Calculated properties

Q: What does r²SCAN give for a Hg substitutional on Zn (Hg_Zn) in zinc(II) bromide (I-42d) (1 of 10 replaced)?
A: The lattice constant a is 5.829 Å, the lattice parameter c is 10.79 Å, the average distance from the impurity site to the 4 nearest atoms is 2.654 Å and the relative change in volume per atom is 1.530 %.

Task: estimate the r²SCAN result for wurtzite-stannite CZGeS.
Answer: lattice constant a 7.414 Å, lattice parameter b 6.482 Å and lattice parameter c 6.170 Å
Measurements on Cu2ZnGeS4 (Pmn21) find a = 7.509, b = 6.479, c = 6.192 Å (powder, on the paper's own axes).

Task: estimate the r²SCAN+D3(BJ) result for ordered Hf0.5Ti0.5SSe (P3m1).
Answer: lattice constant a 3.591 Å and lattice parameter c 23.83 Å

Q: What does r²SCAN give for Hf substituting for Zr in Sc3ZrSn2 (P-4m2) (1 in 4)?
A: The lattice constant a is 4.260 Å, the lattice parameter c is 7.831 Å, the average distance from the impurity site to the 12 nearest atoms is 3.150 Å and the relative change in volume per atom is -0.236 %.

Task: estimate the HSE result for a H substitutional on O (H_O) in scheelite-type strontium molybdate(VI) (6.25% H-doped).
Answer: lattice constant a 5.432 Å, lattice parameter c 12.03 Å, avg. dopant–NN distance 1.739 Å and relative change in volume per atom 0.156 %

Q: What does GGA-PBEsol give for a Si substitutional on Al (Si_Al) (5-fold site) in BaAl4 (I4/mmm) ((001)-oriented, in-plane biaxial strain of -1.5%, 1 of 20 sites doped)?
A: The lattice constant a is 4.442 Å, the lattice parameter c is 11.26 Å, the average distance from the impurity site to the 5 nearest atoms is 2.609 Å and the relative change in volume per atom is -0.982 %.

Q: What does r²SCAN give for MgPt2In (P4/mmm)?
A: The lattice constant a is 4.183 Å and the lattice parameter c is 3.775 Å.

Q: What does GGA-PBEsol give for a Fe substitutional on Pt (Fe_Pt) in L12 CrPt3 (1 of 24 replaced)?
A: The lattice constant a is 3.854 Å, the average distance from the impurity site to the 12 nearest atoms is 2.693 Å and the relative change in volume per atom is -0.621 %.

Task: estimate the r²SCAN result for a Li substitutional on Zn (Li_Zn) (site 2 of 2) in CaZn (P63/mmc) (1 of 16 replaced) (remark: doubtful: the k-mesh, or the interpolation on it, may be too coarse).
Answer: lattice constant a 4.358 Å, lattice parameter c 14.11 Å, average distance from the impurity site to the 3 nearest atoms 2.572 Å and relative change in volume per atom 0.141 %

Q: What does r²SCAN give for a Ga substitutional on In (Ga_In) in ScNi9In2 (C2/m) (1 of 6 replaced)?
A: The lattice constant a is 8.277 Å, the lattice parameter b is 4.780 Å, the lattice parameter c is 8.280 Å, the average distance from the impurity site to the 16 nearest atoms is 2.871 Å and the relative change in volume per atom is -0.858 %.

Task: estimate the r²SCAN result for an Au substitutional on Si (Au_Si) (site 2 of 2) in 4H-carborundum (P63mc) (1 of 16 replaced).
Answer: lattice constant a 3.094 Å, lattice parameter c 10.22 Å, average distance from the impurity site to the 4 nearest atoms 2.133 Å and relative change in volume per atom 2.619 %

Q: What does r²SCAN give for a Co substitutional on Ru (Co_Ru) in TiRu2Ni2Al3 (Amm2) (25% Co-doped)?
A: The lattice constant a is 2.972 Å, the lattice parameter b is 11.93 Å, the lattice parameter c is 5.723 Å, the average distance from the impurity site to the 14 nearest atoms is 2.700 Å and the relative change in volume per atom is -1.719 %.

Task: estimate the r²SCAN result for a Bi substitutional on Se (Bi_Se) in ordered ZnS0.75Se0.25 (P63mc) (1 of 6 replaced).
Answer: lattice constant a 3.863 Å, lattice parameter c 25.51 Å, average distance from the impurity site to the 4 nearest atoms 2.608 Å and relative change in volume per atom 1.377 %

Task: estimate the r²SCAN result for a Fe substitutional on Ru (Fe_Ru) (8-fold site) in V4Ru3Co (P4/mmm) (1 of 12 replaced).
Answer: lattice constant a 2.975 Å, lattice parameter c 11.73 Å, average distance from the impurity site to the 8 nearest atoms 2.543 Å and relative change in volume per atom -0.853 %

Task: estimate the r²SCAN+rVV10 result for a B substitutional on S (B_S) in sulfur(VI) oxide (P21/c) (1 of 8 replaced).
Answer: lattice constant a 6.021 Å, lattice parameter b 4.039 Å, lattice parameter c 8.775 Å, average distance from the impurity site to the 2 nearest atoms 1.443 Å and relative change in volume per atom -1.332 %

Task: estimate the r²SCAN result for TeSe3O (P1).
Answer: lattice constant a 4.416 Å, lattice parameter b 6.322 Å and lattice parameter c 10.34 Å